Computed values

1. Hf3Cu4 (I4/mmm): DFT-r2SCAN mean atomic volume 15.9 Å³ per atom
2. Sc2RhSn6 (Cmmm): DFT-r2SCAN mean atomic volume 22.9 Å³ per atom
3. Zr3PbC (Pm-3m): r²SCAN+rVV10 mean atomic volume 19.1 Å³ per atom
4. beta-dicalcium silicate: DFT-r2SCAN mean atomic volume 12.3 Å³ per atom [measured: volume = 12.32 Å³/atom (diffraction)]
5. TaRuP (#62): r²SCAN+rVV10 mean atomic volume 13.9 Å³ per atom
6. K4OI2 (#139): DFT-r2SCAN mean atomic volume 34.7 Å³ per atom
7. SrCo4O8 (#166): DFT-r2SCAN mean atomic volume 12.2 Å³ per atom
8. Ga3SiCN3 (#156): r²SCAN+rVV10 mean atomic volume 11.0 Å³ per atom
9. TlCo3S3 (P63/m), no spin: DFT-r2SCAN mean atomic volume 17.6 Å³ per atom
10. Zn3Ga2Se6 (P3m1): r²SCAN+rVV10 mean atomic volume 22.7 Å³ per atom
11. LaCuSn (#194): DFT (LDA) mean atomic volume 23.4 Å³ per atom
12. Li3Ta7O19 (#176): DFT-HSE06 mean atomic volume 11.5 Å³ per atom
13. Hf2AuSb3 (#115): DFT-r2SCAN mean atomic volume 22.7 Å³ per atom
14. PrAlTeO6 (#163): DFT-r2SCAN mean atomic volume 12.8 Å³ per atom
15. Rh6AgGa5 (#65): DFT-r2SCAN mean atomic volume 13.8 Å³ per atom
16. BPS4 (I222): r²SCAN+rVV10 mean atomic volume 21.6 Å³ per atom [measured: volume = 22.15 Å³/atom (diffraction)]
17. Zn3TeSe2 (Cc): r²SCAN+rVV10 mean atomic volume 24.2 Å³ per atom
18. Rh5GeSi2 (Pbam): DFT-r2SCAN mean atomic volume 13.6 Å³ per atom
19. NbCuGe (P4/nmm): DFT-r2SCAN mean atomic volume 14.7 Å³ per atom
20. Ni4GeSi3 (#11): DFT-r2SCAN mean atomic volume 12.2 Å³ per atom
21. skippenite (Bi2TeSe2): rev-vdW-DF2 mean atomic volume 30.9 Å³ per atom [measured: volume = 29.43 Å³/atom (diffraction)]
22. Mg3Nb2O8 (#166): DFT-r2SCAN mean atomic volume 11.9 Å³ per atom
23. Bi2SeS2 (#166): r²SCAN+rVV10 mean atomic volume 27.2 Å³ per atom
24. stibnite antimony trisulfide: r²SCAN+rVV10 mean atomic volume 24.7 Å³ per atom [measured: volume = 24.37 Å³/atom (diffraction)]
25. Si(SeO3)2 (#14): r²SCAN+D4 mean atomic volume 12.9 Å³ per atom
26. BaAu3In3 (#59): r²SCAN+rVV10 mean atomic volume 23.7 Å³ per atom
27. W2MnB2 (#127): DFT-r2SCAN mean atomic volume 10.6 Å³ per atom [measured: volume = 10.58 Å³/atom (diffraction)]
28. tin(II) chloride phosphate (#40): DFT-r2SCAN mean atomic volume 17.9 Å³ per atom [measured: volume = 17.37 Å³/atom (diffraction)]
29. V72CrGe23N24 (#42): DFT-r2SCAN mean atomic volume 11.8 Å³ per atom
30. Mg31TlGe16 (#217): B3LYP mean atomic volume 22.3 Å³ per atom
31. Al4As2O9 (#55): DFT-r2SCAN mean atomic volume 11.3 Å³ per atom
32. Hg8Cd3IrTe8S4 (Cm): r²SCAN+rVV10 mean atomic volume 30.1 Å³ per atom